When Li2Si2O5 (Ccc2) is measured, the formation enthalpy is -2560 kJ/mol (powder, 298.15 K, hydrofluoric acid solution calorimetry). At the DFT-LDA level, Li2Si2O5 (Ccc2) shows a ΔHf of -2.96 eV atom⁻¹.
According to DFT (PBE), a neutral vacancy on the N sublattice in tetragonal MnFe7N2 (P4/mmm) (40-atom supercell) has a D(E) averaged from about 0.4 eV below to about 0.4 eV above EF of 1.017 states/eV per atom, a spin polarization near the Fermi level of -38.94 %, a M_tot per cell of 82.11 μB and a largest atomic spin magnetic moment of 3.590 μB.
According to SevenNet-l3i5 (machine-learned potential), Sn2Si3Ge5 (R3m) has a ΔHf of 0.05 eV atom⁻¹.
According to MACE-MPA-0 (machine-learned potential), monoclinic YLu3O6 (Cm) has an alloy formation enthalpy from the P-3m1 parent compounds Y2O3 and Lu2O3 of 4.739 meV/atom.
According to rVV10, a neutral vacancy on the W sublattice (site 4 of 4) in trigonal ordered WSe0.25Te1.75 (P3m1) (36-atom supercell) has a mean outward relaxation of the nearest neighbours around the defect of 0.024 Å and a max. displacement of host atoms of 0.212 Å.
According to DFT (PBEsol), orthorhombic Lu2CoRu5B4 (Cmmm) has a D(E) averaged from about 0.4 eV below to about 0.4 eV above EF of 0.643 states/eV per atom and an alloy formation enthalpy from the P6/mmm parent compounds LuCo3B2 and LuRu3B2 of 14.86 meV/atom.
At the DFT (PBE) level, the (010) surface plane of monoclinic ordered Hf0.5Zr0.5O2 (P21/m) (film 7.1 angstroms in thickness) shows an EA of 2.40 eV.
Experimentally, Cs2SnCl6 (Fm-3m) has a volume of 30.77 Å³/atom (diffraction). According to DFT (PBEsol), vacancy-ordered double perovskite Cs2SnCl6 (Fm-3m) has a volume per atom of 30.6 Å^3/atom.
According to TPSS, cubic Co3Cu (Pm-3m) has a magnetic moment per atom of 1.32 μB/atom.
At the DFT (PBEsol) level, Sb substituting for Ge (site 5 of 5) in Ge5Si7 (R3) (1 in 10) shows a lattice parameter along the a axis of 6.820 Å, a c lattice constant of 19.32 Å, an average distance from the dopant site to its 4 nearest neighbors of 2.596 Å and a ΔV_atom/V_atom of 2.063 %.
In experiments on MgGeO3 (R-3), the volume is 9.67 Å³/atom (diffraction). According to revPBE+D3, ilmenite-type MgGeO3 (R-3) has a volume per atom of 10.0 Å^3/atom.
According to DFT (PBEsol), In substituting for Ga (site 1 of 2) in GaAlN2 (P3m1) (1 in 8) has a ΔE_sub of 1.83 eV.
When Pt3Fe (Pm-3m) is measured, a = 3.871 Å (L1_2). According to DFT (PBEsol), L12 Pt3Fe (Pm-3m) (remark: not the ground state) has a lattice parameter along the a axis of 3.854 Å.
Experiment gives undoped In0.5Ga0.25Al0.25P (alloy, F-43m) a band gap of 2.25 eV (disordered alloy, at direct-indirect crossover composition). At the PBE+D3 level, a neutral In-on-Ga antisite in orthorhombic ordered In0.5Ga0.25Al0.25P (Pmm2) (32-atom supercell) shows a calculated maximum bandgap in the neighbourhood of the Fermi energy of 1.185 eV and a calculated HOMO-LUMO gap of 1.185 eV.
At the MACE-MPA-0 (machine-learned potential) level, the (10-10) surface plane of trigonal Au5CuSn6 (P-3m1) (film 7.6 angstroms in thickness) shows an E_surf of 0.49 J m-2.
According to r2SCAN meta-GGA, a neutral vacancy on the O sublattice (next to 2 Ir and 1 W) in orthorhombic IrWO5 (Amm2) (28-atom host supercell, chemical potentials taken from the elemental phases) (remark: doubtful) has an E_f of 2.64 eV.